Computed values

Experiment gives TiO2 (I41/amd) an ionisation energy of 8.07 eV ((101) face, photoelectron spectroscopy). We ran DFT-r2SCAN on ramsdellite TiO2(101) surface (space group Pnma) and found that its ionization energy is 7.93 eV.

When BaIn2Te2S2(011) surface (space group Cccm) is calculated with r2SCAN+rVV10, the ionization energy is 5.96 eV.

We ran DFT-r2SCAN on HfVN2(10-12) surface (space group P63/mmc) and found that its ionization energy is 4.07 eV.

When the (100) surface of Bi2O2(SO4) (space group P21/c) is calculated with DFT-r2SCAN, the ionization energy is 6.82 eV.

We ran r2SCAN+rVV10 on PtS2(0001) surface (space group P-3m1) and found that its ionization energy is 5.99 eV.

When AlGeSe(0001) surface (space group R-3m) is calculated with r2SCAN+D4, the ionization energy is 4.53 eV.

We ran DFT-r2SCAN on InB3O6(21-30) surface (space group P63mc) and found that its ionization energy is 7.50 eV.

When Ba4Ag4Si2Te9(100) surface (space group Pbam) is calculated with DFT-r2SCAN, the ionization energy is 4.14 eV.